{"compound": "tetragonal Ge3RuSr", "space_group": "I4mm", "method": "LAK", "volume [Å³ per atom]": 21.0}
{"compound": "AlB2-type tantalum diboride", "space_group": "P6/mmm", "system": "ε_biax = +2.4% in the (10-10) plane", "measured": "unstrained TaB2 (P6/mmm): volume = 8.81 Å³/atom (diffraction)", "method": "SCAN", "volume [Å³ per atom]": 9.4}
{"compound": "tetragonal LaOTi", "space_group": "P4/nmm", "method": "LAK", "volume [Å³ per atom]": 18.7}
{"compound": "orthorhombic Bi6Ca4O13", "space_group": "Amm2", "system": "at p = 5 GPa", "method": "PBEsol", "volume [Å³ per atom]": 15.0}
{"compound": "ScAlN2", "space_group": "P3m1", "method": "PBEsol", "volume [Å³ per atom]": 12.3}
{"compound": "orthorhombic SiZn", "space_group": "Pnma", "method": "vdW-DF-cx", "volume [Å³ per atom]": 16.3}
{"compound": "CdHg3Tl4Cl4", "space_group": "I-42m", "method": "PBEsol", "volume [Å³ per atom]": 28.0}
{"compound": "cubic BaSi2 (barium disilicide)", "space_group": "P4_332", "system": "ε_biax = +2% in the (111) plane", "measured": "unstrained BaSi2 (P-3m1): volume = 25.20 Å³/atom (diffraction)", "method": "HSE06", "volume [Å³ per atom]": 26.1}